Computed values

## cuprite (Cu2O)
HSEsol results
calculated band-gap energy: 2.0 eV
experiment: band gap = 2.16 eV

## Li3RhO4 (Cmmm)
HSE06 results
calculated band-gap energy: 2.1 eV

## Hg7S6Se (R3m, no. 160)
BEEF-vdW results
calculated band-gap energy: 0.0 eV

## SrZnAsF (P4/nmm, no. 129), on the lattice of BaZnAsF
rev-vdW-DF2 results
calculated band-gap energy: 0.5 eV

## CsHgBiF6 (P312, no. 149)
AM05 results
calculated band-gap energy: 3.3 eV

## Ge3Si2C (I-4m2, no. 119), +0.5% biaxial strain in the (001) plane
HSE06 results
remark: doubtful
calculated band-gap energy: 0.2 eV

## Cs4BaSr3Bi4 (I-42m, no. 121)
GLLB-SC results
calculated band-gap energy: 2.2 eV

## Mg5Y (P4/mmm, no. 123)
optB88-vdW results
calculated band-gap energy: 0.0 eV

## Sn3Ge3Si2 (R3m, no. 160)
r2SCAN results
calculated band-gap energy: 0.0 eV

## Ca2CuO3 (Immm, no. 71), +0.5% uniaxial strain along [001]
HSE06 results
calculated band-gap energy: 0.0 eV
experiment: unstrained Ca2CuO3 (Immm): band gap = 1.7 eV (electron spectroscopy)

## CsRb3Br8 (Cm, no. 8)
HSE06 results
calculated band-gap energy: 3.1 eV

## Pt2SnSiS2 (P21)
LAK results
calculated band-gap energy: 1.1 eV